First-principles data

Formula  Space group  System  Theory  Volume [Å^3/atom]  experiment
Ga₂Al₂PAs₃  Amm2, no. 38  -  DFT (r2SCAN)  22.2  -
W₃MoS₄O₄  Pm, no. 6  -2% uniaxial strain along [100]  optB88-vdW  14.7  -
IrGe  Pnma, no. 62  -  DFT (r2SCAN)  15.7  volume 15.37 Å³/atom (diffraction)
CuZrSe₂  P3̄m1, no. 164  -  r2SCAN+D3(BJ)  18.8  -